Q: What does DFT (LDA) give for monoclinic SnRuSr2O6 in C2/m (remark: doubtful: it includes the strain energy of another functional's geometry)?
A: The ΔE$_{f}$ is -2.4 eV per atom.

Task: estimate the DFT (PBE) result for Er$_{4}$Mn$_{13}$B$_{4}$ in Cmmm, #65.
Answer: ΔE$_{f}$ 0.1 eV per atom

Q: What does PBE+D3(BJ) give for Rb$_{2}$NaSbI$_{6}$ in P4/mmm, #123 (remark: doubtful: it includes the strain energy of another functional's geometry)?
A: The ΔE$_{f}$ is -1.2 eV per atom.

Task: estimate the DFT (PBE) result for Zr$_{18}$Ni$_{2}$Ge$_{3}$Si in Pmmm, #47.
Answer: ΔE$_{f}$ -0.3 eV per atom

Q: What does DFT (PBE) give for Ba2SrNb3O9 in P-3m1?
A: The ΔE$_{f}$ is -2.9 eV per atom.

Task: estimate the DFT (PBE) result for MgZnSn$_{2}$O$_{6}$ in Cm, #8.
Answer: ΔE$_{f}$ -1.8 eV per atom

Task: estimate the PBE+U result for Li20ErGd2As6 in Fm-3m.
Answer: ΔE$_{f}$ -0.4 eV per atom

Q: What does SevenNet-l3i5 (machine-learned potential) give for xenotime-type LaPO$_{4}$?
A: The ΔE$_{f}$ is -3.0 eV per atom.
When LaPO4 (P21/c) is measured, the formation enthalpy is -1994 kJ/mol (powder, 298 K, oxide melt solution calorimetry).

Q: What does DFT (PBE) give for Hf$_{10}$CoBi$_{4}$Sb in I422, #97?
A: The ΔE$_{f}$ is -0.2 eV per atom.

Task: estimate the DFT (PBE) result for V$_{6}$Pt$_{7}$Ga$_{16}$ in Fm$\bar{3}$m, #225.
Answer: ΔE$_{f}$ -0.3 eV per atom

Task: estimate the DFT (LDA) result for HfZrGe$_{2}$O$_{8}$ in I$\bar{4}$m2, #119.
Answer: ΔE$_{f}$ -2.9 eV per atom

Q: What does DFT (PBE) give for TaNbN2 in C2/m?
A: The ΔE$_{f}$ is -1.0 eV per atom.

Q: What does DFT (PBEsol) give for EuSnN$_{2}$ in P3m1, #156?
A: The ΔE$_{f}$ is -0.5 eV per atom.

Task: estimate the AM05 result for hexagonal V3Mn3YGe6 in P6mm (remark: doubtful: it includes the strain energy of another functional's geometry).
Answer: ΔE$_{f}$ -0.4 eV per atom

Task: estimate the r²SCAN+D3(BJ)-ATM result for Sn$_{3}$ZnO$_{4}$ in Fmm2, #42.
Answer: ΔE$_{f}$ -1.3 eV per atom

Task: estimate the DFT (PBEsol) result for TiW$_{3}$Co$_{8}$ in P$\bar{4}$m2, #115.
Answer: ΔE$_{f}$ -0.1 eV per atom